With DD-r2SCANH with spin-orbit coupling, we obtain for HgCd3Te4 (P-43m) a calculated E_gap of 1.00 eV. In experiments on Cd0.75Hg0.25Te (alloy, F-43m), the optical gap is 1.03 eV (film, electrodeposited, annealed at 300 C, optical absorption).
With r²SCAN, we obtain for Ba3CoN3 (P63/m) a theoretical density of 5.34 g/cm^3, a decomposition energy ΔEd (compound minus competing phases) of -12 meV atom⁻¹, an E_coh of 4.22 eV/atom and a DOS at the Fermi level of 0.15 per eV per atom.
With r²SCAN, we obtain for Sc4TiCo5 (P4/mmm) an atomic volume of 15.0 Å³/atom.
Calculations on a (221) slab of CsCl-type ThBi with r²SCAN yield a γ_surf of 0.77 J/m^2.
Calculations on olivine-type Ca2SnS4 with HSE06 yield a calculated E_gap of 3.44 eV. As measured, Ca2SnS4 (orthorhombic) has a band gap of 2.32 eV.
Calculations on HoZn16Hf7O32 (C2/m) with r2SCANh yield a formation energy per atom of -2.47 eV/atom.
With r²SCAN, we obtain for a (20-21) slab of Hf2AlC MAX phase a γ_surf of 2.10 J/m^2.
Calculations on Si24Se47S (P1) with rev-vdW-DF2 yield a formation energy per atom of -0.38 eV/atom.
With HSE06, we obtain for RbTlSe3 (Cmc21) a calculated E_gap of 1.23 eV.
Calculations on Hf2NiAl3 (R-3m) with RPA on RPBE's orbitals, for r2SCAN's lowest face yield a surface energy γ (RPA) of 2.01 J/m^2.
Calculations on ordered Mg0.5Hg0.5O (R-3m) with an optimally tuned hybrid with spin-orbit coupling yield a calculated E_gap of 3.61 eV.
With r2SCAN+rVV10, we obtain for a (021) slab of ScTe5 (Cmcm) a γ_surf of 0.25 J/m^2.
With HSEsol, we obtain for layered hexagonal MgMoN2 a magnetic moment per atom of 0.00 Bohr magnetons per atom.
With HSE06 with spin-orbit coupling where it matters, at 300 K, we obtain for Ag3BiTe3 (R-3) a valence-band DOS effective mass md* from HSE06 of 2.09 mₑ.
With r²SCAN, we obtain for a (10-14) slab of MgNi3Si2 (P63/mmc) (nonmagnetic calculation) a work function Φ of 4.47 eV.
With HSE06, we obtain for LiScSiO4 (Pnma) a calculated minimum direct band gap of 6.66 eV, a theoretical density of 3.20 g/cm^3 and a decomposition energy ΔEd (compound minus competing phases) of -12 meV atom⁻¹.
Calculations on CdBeGe2N4 (I-4) with TASK yield a calculated Eg^dir − Eg (TASK) of 0.00 eV.
Calculations on the (011) surface of GeMo2O8 (P2/c) with r²SCAN yield a γ_surf of 0.18 J/m^2.
With r²SCAN, we obtain for MgIn2GeN4 (Pc) a formation energy per atom of -0.41 eV/atom.
Calculations on Ca2ZnAsN (P21/m) with r2SCAN+rVV10 yield a compression modulus of 67 GPa.
Calculations on BaMgTe2 (Pnma) with r2SCAN+rVV10 yield a formation energy per atom of -1.54 eV/atom.
With HSE06+TS (on r2SCAN+rVV10's structures), we obtain for 1T-ZrTe2 (scheme: MBD-FI, parts: layers) a HSE06 exfoliation energy E_exf with TS dispersion correction of 29.16 meV/Å².
Calculations on ordered Zr0.5Ti0.5O2 (P2/c) (nonmagnetic calculation) with r2SCAN+rVV10 yield a calculated minimum direct band gap of 3.80 eV. When Zr0.5Ti0.5O2 (alloy, Pbcn) is measured, the band gap is 3.65 eV (diffuse reflectance at room temperature).
With r²SCAN, we obtain for M-YNbO4 an elongation of the Wulff polyhedron of 1.08, an equilibrium morphology flatness of 1.37, a fractional area of the dominant set of symmetry-equivalent faces on the Wulff polyhedron of 30 %, a surface energy weighted by Wulff facet area fractions of 1.08 J/m^2, an E_form (5 nm NP) of -3.353 eV/atom and a sphericity (Wulff construction) of 0.91.